compound & symmetry & system & functional & remark & result & experimental value \\
\hline
Sr2SnO4 & Cmce & - & HSE & without LO-TO splitting & highest Γ-point phonon frequency 768 cm⁻¹ & - \\
Cd3PBr2Cl & No. 6 & - & r²SCAN & - & shear sound speed (polycrystalline) 1.239 km/s; Debye temperature ΘD from the average sound velocity 129.2 K & - \\
Ag3RbTe2 & No. 164 & (0001) biaxial strain, ε = +1.6% & MACE-MPA-0 (machine-learned potential) & doubtful: it relaxed to a cell whose proportions differ from the given one's by over 8% & volume 38.7 Å3/atom & unstrained Ag3RbTe2 (C2/m): volume 28.47 Å³/atom (diffraction) \\
CoRuMoSi3 & No. 25 & - & LDA & - & average DOS within approximately ±0.4 eV of the Fermi level 0.457 states/eV per atom & - \\
Hf2Pd3Pt3 & Fmmm & - & GGA-PBEsol & - & longitudinal wave velocity of the polycrystalline aggregate 4.774 km/s; shear sound speed (polycrystalline) 2.593 km/s; Debye temperature ΘD from the average sound velocity 344.4 K & - \\
ordered NaBr0.75Cl0.25 & No. 221 & - & SCAN & doubtful: it includes the strain energy of another functional's geometry & energy of mixing ΔE_mix (reference states: NaBr and NaCl, both in space group Fm-3m) 9.471 meV/atom & - \\
ordered AlP0.875As0.125 & No. 160 & - & PET-OMAD-S (machine-learned potential) & - & shear modulus (VRH average) 41.85 GPa; Hill-averaged Young's modulus 107.1 GPa; elastic modulus C11 144.8 GPa; elastic modulus C12 53.38 GPa; elastic modulus C13 44.12 GPa; elastic modulus C33 154.2 GPa & - \\
ordered Cd0.5Hg0.5Se & No. 122 & - & r²SCAN & - & lattice parameter a 6.154 Å; lattice parameter c 12.33 Å; volumetric mass density 6.698 g cm⁻³; average distance from each atom to its closest neighbor 2.661 Å; average bond length from Se to its 4 closest atoms 2.667 Å & - \\
NaC & No. 189 & - & r²SCAN & - & computed bandgap energy 3.47 eV & - \\
AuZnSr4 & No. 123 & - & MACE-MPA-0 (machine-learned potential) & - & enthalpy of formation -0.27 eV/atom & - \\
Cd5STe4 & I-4 & +3.38% shear strain between [001] and [110] & PET-OMat-S (machine-learned potential) & without LO-TO splitting & highest Γ-point phonon frequency 235 cm⁻¹ & - \\
Pb3Mg2S5 & No. 166 & uniaxially strained by +2% along [1-100], zero transverse strain & r2SCAN+rVV10 & - & E(ε) − E(0) 2.742 meV/atom; σ (uniaxial, tension positive) 1.895 GPa & - \\
BaSe2S & No. 113 & uniaxial strain ∥ [100]: -1% & HSE & - & computed minimum vertical band gap 1.957 eV; E(ε) − E(0) 0.263 meV/atom; σ (uniaxial, tension positive) -0.297 GPa & - \\
zinc-blende CdS & F-43m & +3% shear strain between [110] and [001] & evGW@r2SCAN & - & computed bandgap energy 2.42 eV & unstrained CdS (sphalerite, F-43m): band gap 2.42 eV (298 K) \\
ZnCd3Ca & No. 107 & - & r²SCAN & - & volumetric mass density 6.287 g cm⁻³; average distance from each atom to its closest neighbor 2.792 Å; lattice parameter a 4.339 Å; lattice parameter c 12.42 Å; mean distance between the Cd site and its first-shell neighbors 2.927 Å & - \\
AuNa4IBrCl & No. 10 & uniaxial strain ∥ [001]: -0.8% & r²SCAN & - & volume 27.0 Å3/atom & - \\
ScTe & No. 129 & - & HSE & - & average DOS within approximately ±0.2 eV of the Fermi level 0.550 states/eV per atom; average electron speed at the Fermi level 4.124 10⁵ m/s & - \\
BiZn3Sr3As2H3 & No. 146 & 7.5 GPa & GGA-PBEsol & - & volume 17.0 Å3/atom & - \\
AlMo5 & No. 10 & - & r2SCAN+D3(BJ)-ATM & - & computed bandgap energy 0.00 eV & - \\
SnHgCu2SeS2Te & No. 8 & - & HSE & - & maximum zone-centre phonon frequency ω_max of the modelled cell 318.2 cm⁻¹; energy of mixing ΔE_mix (reference states: Cu2HgSnSe3Te and Cu2HgSnS3Te, both in space group Cm) 7.354 meV/atom & - \\
Fe3Ga & Immm & +2% uniaxial strain along [010] & GGA-PBEsol & - & average DOS within approximately ±0.2 eV of the Fermi level 0.769 states/eV per atom; average electron speed at the Fermi level 2.970 10⁵ m/s; near-EF spin polarization -21.50 %; largest atomic spin magnetic moment 2.276 Bohr magnetons; E(ε) − E(0) 1.844 meV/atom; σ (uniaxial, tension positive) 2.857 GPa & unstrained Fe3Ga (Fm-3m): ordered moment 1.5 μB (for Fe, 298 K, site A) \\
CdSr2BaTe4 & No. 10 & - & MACE-MPA-0 (machine-learned potential) & without LO-TO splitting & highest Γ-point phonon frequency 140 cm⁻¹ & - \\
Zr3SiO8 & I-42m & - & GLLB-SC & - & computed minimum vertical band gap 7.273 eV & - \\
ordered Cs1.5Rb0.5Te & No. 115 & +1.5% biaxial strain parallel to (001), zero out-of-plane strain & HSE & - & computed minimum vertical band gap 2.526 eV; E(ε) − E(0) 1.991 meV/atom; direction-averaged in-plane stress σip (positive for tension) 0.357 GPa & - \\
TiAs2O6Cl2 & No. 147 & - & G0W0+BSE & - & lowest direct exciton binding energy 1.458 eV; energy of the first bright exciton 4.221 eV; RI at 589 nm (incl. excitons) 1.866 & - \\
Hf2In2N & R-3m & on the lattice of Ti2In2N & r²SCAN & - & lowest zone-center optical phonon frequency (negative if imaginary) 58.70 cm⁻¹ & - \\
ordered Sc0.5Ga0.25Al0.25N & No. 12 & 4 GPa & GGA-PBEsol & - & volume 9.8 Å3/atom & - \\
Bi2SrO4 & No. 12 & - & r2SCAN+D3(BJ) & without LO-TO splitting & highest Γ-point phonon frequency 680 cm⁻¹ & - \\
GaInZrY & No. 99 & at the lattice parameters of ScZrInGa & r²SCAN & doubtful & average electron speed at the Fermi level 3.340 10⁵ m/s & - \\
SrNbNO2 & P4mm & +4.5% shear strain between [100] and [001] & HSEsol & - & computed minimum vertical band gap 3.304 eV & unstrained SrNbNO2 (alloy, I4/mcm): band gap 1.9 eV (optical absorption edge) \\
BiAlO3 & P4mm & at 5 GPa & GGA-PBEsol & - & computed bandgap energy 1.78 eV & - \\
cubic Na3Sb & - & uniaxial strain ∥ [001]: +0.5% & vdW-DF3-opt1 & - & computed minimum vertical band gap 0.523 eV & Na3Sb (hexagonal, Na3As type, P63/mmc): band gap 1.1 eV (n-type) \\